DFT results

formula & symmetry & case & measured & functional & remark & result \\
\hline
W3NbS8 & Pmm2 & neutral vacancy on the W sublattice (site 2 of 3), 24-atom supercell & - & r2SCAN+D3(BJ) & - & mean outward shift of the defect site's first shell of neighbours 0.040 Å; largest shift of a host atom 0.113 Å \\
TaTiGe2 & Amm2 & (010) face, 9.0 Å thick layer & - & GGA-PBEsol & - & computed band gap 0.00 eV \\
Co & Fm-3m & (110) surface, 6.1 Å film & bulk Co (A1, Fm-3m): band gap = 0 eV (metallic, no gap) & LDA & - & computed band gap 0.00 eV \\
rock-salt SnSe & - & - & volume = 27.27 Å³/atom (diffraction) & GGA-PBEsol & - & volume 26.2 Å³ per atom \\
W4SSe7 & Cm & nanosheet, 1L & - & r2SCAN+D3(BJ) & - & hole mass (harmonic mean over directions) 0.419 m_e \\
FeAl & Pm-3m & (110) surface, 8.1 Å film & - & GGA-PBE & - & surface energy 1.89 J/m² \\
PbTe & Fm-3m & (110) face, 18.1 Å thick layer & PbTe (Fm-3m): ionisation energy = 5 eV (photoemission threshold) & RPBE & - & ionization potential 4.34 eV \\
MoCr3B4 & Amm2 & W substituting for Cr (site 2 of 2), 16.7% W & - & GGA-PBE & - & density of states within about 0.4 eV of the Fermi level 0.605 states/eV per atom \\
B1 YAs & - & - & formation enthalpy = -77.4 kcal/mol (NaCl structure) & SevenNet-l3i5 (machine-learned potential) & - & formation energy -1.56 eV per atom \\
Zr2Hf3C5 & R-3m & - & - & GGA-PBEsol & - & formation energy -0.99 eV per atom \\
GaInCdS4 & Ama2 & - & - & r2SCAN+D3(BJ) & doubtful: it includes the strain energy of another functional's geometry & energy of mixing from CdIn2S4 and CdGa2S4 in the Ama2 structure -19.62 meV/atom \\
ReNaO4 & C2/c & neutral vacancy on the Na sublattice, 24-atom simulation cell, with respect to the elemental phases & - & GGA-PBEsol & doubtful: it relaxed to a cell whose proportions differ from the given one's by over 8% & formation energy 5.66 eV \\
HfTi2CN2 & Imm2 & (010) face, 8.7 Å thick layer & - & GGA-PBEsol & - & density of states within about 0.2 eV of the Fermi level 0.280 states/eV per atom \\
TaNbCN & R3m & - & - & GGA-PBEsol & - & lattice constant a 3.123 Å; lattice constant c 15.36 Å \\
BN & P-6m2 & - & - & vdW-DF-cx & doubtful & hole mass (harmonic mean over directions) 0.910 m_e \\
Si2GeSn & P3m1 & (11-20) face, film thickness: 6.1 Å, termination: H & - & GGA-PBEsol & - & electron affinity 3.29 eV \\